First-principles data

At the PET-MAD-S 1.6+D3(BJ) (machine-learned potential) level, a sheet of monoclinic ZrSnS<sub>4</sub> (P2/m) (1 ML) shows a formation energy of -1.1 eV per atom.
According to GGA-PBEsol, cubic BiCl<sub>3</sub> (Pm-3m) has a calculated E<sub>g</sub> of 1.1 eV.
At the DFT-LDA level, the (11-20) facet of WC-type MoC (film thickness 10.2 Å) shows a near-Fermi-level density of states (DOS, window half-width ≈ 0.2 eV) of 0.460 states/eV per atom.
According to GGA-PBE, the (11-20) facet of rhombohedral CaHfO<sub>2</sub>F<sub>2</sub> (R3m) (film thickness 7.4 Å) has an ionization potential of 5.6 eV.
According to PET-OMat-S (machine-learned potential), a neutral Al-on-Sb antisite (next to 4 Ga) in Ga2Al3As3Sb2 (P1) (30-atom cell, from the pure elements) has an E<sub>f</sub> of 1.2 eV.
According to PBE+rVV10L, CoIrSi2 (Pmn21) has a formation energy of -0.6 eV per atom.
At the rev-vdW-DF2 level, a sheet of Sn2CuO3 (P4/nmm) (2 layers) shows an energy of cleavage of 0.4 J/m2.
According to GGA-PBE, triclinic PdBiSb (P-1) has a near-Fermi-level density of states (DOS, window half-width ≈ 0.2 eV) of 0.415 states/eV per atom.
At the r2SCAN meta-GGA level, Ni2Si (Fm-3m) (remark: doubtful) shows a near-Fermi-level density of states (DOS, window half-width ≈ 0.4 eV) of 0.513 states/eV per atom.
According to r2SCAN meta-GGA, the (001) surface of CaAg (Cmcm) (4.6 Å film) has a specific surface energy of 0.7 J/m2.
At the GGA-PBEsol level, the (010) facet of orthorhombic TiIrO<sub>4</sub> (Cmmm) (film thickness 6.5 Å) shows a specific surface energy of 0.9 J/m2.
At the WC level, orthorhombic SnS (Pnma) shows a calculated lowest direct bandgap of 0.671 eV. Experimentally, it has a smallest direct gap of 1.3 eV (orthorhombic, approximate).
According to PET-OMat-S (machine-learned potential), tetragonal ZrMoTe<sub>8</sub> (P422) (remark: without LO-TO splitting) has a highest-frequency Γ mode without LO–TO splitting of 209 cm-1.
At the GGA-PBE level, a sheet of Ga<sub>3</sub>Te<sub>2</sub>Se (remark: doubtful) shows an E<sub>vac</sub> − E<sub>CBM</sub> of 3.8 eV.
According to GGA-PBE, the (11-20) surface of HfNbW2C3 (R3m) (4.7 Å film) has an E<sub>vac</sub> − E<sub>F</sub> of 3.9 eV.
According to r2SCAN meta-GGA, the neutral v<sub>N</sub> defect (site 6 of 8) in monoclinic GeSi<sub>2</sub>N<sub>4</sub> (Pm) (28-site supercell) has an average outward displacement of the defect's nearest neighbors of -0.112 angstrom and a greatest distance moved by any host atom of 0.117 angstrom.
At the r2SCAN+rVV10 level, SbI3Cl3F5 (P1) shows a calculated E<sub>g</sub> of 1.8 eV.
According to HSE06@PBE, the (010) facet of orthorhombic ordered CdS<sub>0.5</sub>Se<sub>0.5</sub> (Pmc2<sub>1</sub>) (film thickness 21.9 Å) has a calculated lowest direct bandgap of 1.794 eV.
According to DFT-LDA, the (001) facet of orthorhombic CrGeTe<sub>2</sub> (Pnnm) (film thickness 8.1 Å) has a near-Fermi-level density of states (DOS, window half-width ≈ 0.2 eV) of 0.292 states/eV per atom, a spin polarization around the Fermi energy of 99.26 % and a max. atomic spin moment m<sub>s</sub> of 3.793 Bohr magnetons.
At the r2SCAN meta-GGA level, the (010) facet of orthorhombic HfTa<sub>2</sub>ZrNbC<sub>5</sub> (Imm2) (film thickness 4.5 Å) (remark: doubtful: it includes the strain energy of another functional's geometry) shows a specific surface energy of 1.8 J/m2.
At the PBE+D3(BJ) level, a sheet of 3R-MoSe<sub>2</sub> (1 ML) shows an energy of cleavage of 0.6 J/m2.
According to DFT-LDA, the neutral Cs<sub>i</sub> defect in triclinic ordered Cs<sub>0.5</sub>K<sub>0.5</sub>TlO (P-1) (relative to the pure elements, supercell of 36 atoms) (remark: doubtful: it includes the strain energy of another functional's geometry) has an E<sub>f</sub> of 0.7 eV.
According to GGA-PBEsol, the neutral v<sub>Zr</sub> defect (site 2 of 2) in cubic Zr<sub>3</sub>Ag (Pm-3m) (32-site supercell) has a near-Fermi-level density of states (DOS, window half-width ≈ 0.4 eV) of 1.276 states/eV per atom.
At the GGA-PBE level, a neutral Zr-on-C antisite in Zr2CS MAX phase (P63/mmc) (32-atom cell) shows a near-Fermi-level density of states (DOS, window half-width ≈ 0.4 eV) of 0.332 states/eV per atom.
At the GGA-PBEsol level, the (010) facet of monoclinic AgCuS<sub>2</sub> (P2<sub>1</sub>/c) (film thickness 4.8 Å) (remark: doubtful: it includes the strain energy of another functional's geometry) shows a specific surface energy of 0.7 J/m2.
At the GGA-PBE level, Ga2PSb (P-4m2) shows a lattice parameter a of 4.138 angstrom and a lattice parameter c of 5.879 angstrom.
At the optB88-vdW level, orthorhombic PtSi (Pnma) (remark: doubtful: it includes the strain energy of another functional's geometry) shows a formation energy of -0.5 eV per atom. In the lab, PtSi (Pnma) shows a formation enthalpy of -120 kJ/mol (298.15 K).
According to PBE+D3(BJ), vanadium at the tantalum position in trigonal TaMoSe<sub>3</sub>Te (P3m1) (1/4 substitution) (remark: doubtful: the cells may differ in a second way, such as a distortion that only some of them made, so their differences needn't come from the stated change) has a near-Fermi-level density of states (DOS, window half-width ≈ 0.4 eV) of 0.363 states/eV per atom.
According to r2SCAN meta-GGA, a (001) film of HfO<sub>2</sub> (~8 Å thick, outermost O replaced by Se) has a calculated lowest direct bandgap of 1.586 eV.
At the DFT-LDA level, the (001) facet of monoclinic Ga<sub>2</sub>Ge<sub>2</sub>O<sub>7</sub> (C2/c) (film thickness 13.9 Å) shows an ionization potential of 7.6 eV.
At the r2SCAN+SOC level, the (11-20) facet of CuPt-ordered GaAs<sub>0.5</sub>Sb<sub>0.5</sub> (film thickness 10.4 Å) (remark: doubtful: it includes the strain energy of another functional's geometry) shows a specific surface energy of 0.6 J/m2.
According to GGA-PBE, hexagonal ordered Ta<sub>0.5</sub>Nb<sub>0.5</sub>C (P-6m2) has a near-Fermi-level density of states (DOS, window half-width ≈ 0.4 eV) of 0.741 states/eV per atom.